DFT results

trigonal TaW2MoS8 (P3m1), V_W^{0} (site 2 of 2), 36-atom supercell, referenced to the pure elements by optB88-vdW (remark: doubtful: it includes the strain energy of another functional's geometry) -> defect formation enthalpy ΔHf 5.72 eV
monoclinic Al2GeSiO7 (Cm) by SCAN (remark: doubtful: it includes the strain energy of another functional's geometry) -> formation energy from the elements -2.84 eV atom⁻¹
monoclinic Ga5AlP3As3 (Pm) by PET-MAD-S 1.6 (machine-learned potential) -> elastic Debye temperature θD 373.3 K
orthorhombic MgSiN2(0 1 0) surface (Pna2_1), film 9.7 angstroms in thickness by DFT (PBEsol) -> surface energy γ 2.13 J/m2
monoclinic SnGeS2Se2 (P2/m), 2D slab, number of layers: 2 by HSE03 -> calculated energy band gap 0.73 eV
AgCuAl (Imm2), (100) surface, 6.0 Å film by PET-MAD-S 1.6 (machine-learned potential) (remark: doubtful) -> surface energy γ 1.44 J/m2
rhombohedral Ag (R-3m) by r2SCAN+rVV10 -> electronic DOS in a window of about ±0.2 eV centered on the Fermi energy 0.271 states/eV per atom, mean Fermi speed 13.59 10⁵ m/s
trigonal InGaP2(11-20) surface (P3m1), film 4.0 angstroms in thickness by HSE06@PBE -> calculated direct gap Eg,dir 2.705 eV; vs expt.: bulk InGaP2 (alloy, F-43m): band gap 1.9 eV (295 K)
trigonal ZrTi(10-10) surface (P-3m1), film 10.5 angstroms in thickness by DFT (PBEsol) -> electronic DOS in a window of about ±0.2 eV centered on the Fermi energy 1.509 states/eV per atom
GaAl3As4 (C2/m), Se substituting for As (next to 3 Al and 3 Ga), under -1.2% of biaxial strain in the (11-20) plane, 6.25% Se by DFT (PBEsol) -> electronic DOS in a window of about ±0.4 eV centered on the Fermi energy 0.260 states/eV per atom
MgSnN2 (R3m), (11-20) surface, 10.1 Å film by hybrid DFT (HSE06) -> calculated energy band gap 1.19 eV; vs expt.: bulk MgSnN2 (alloy, Fm-3m): band gap 2.3 eV
trigonal WMoSe3Te (P3m1), V_Mo^{0} (next to 3 Se and 3 Te), 36-atom supercell, referenced to the pure elements by DFT (LDA) (remark: doubtful: it includes the strain energy of another functional's geometry) -> defect formation enthalpy ΔHf 4.08 eV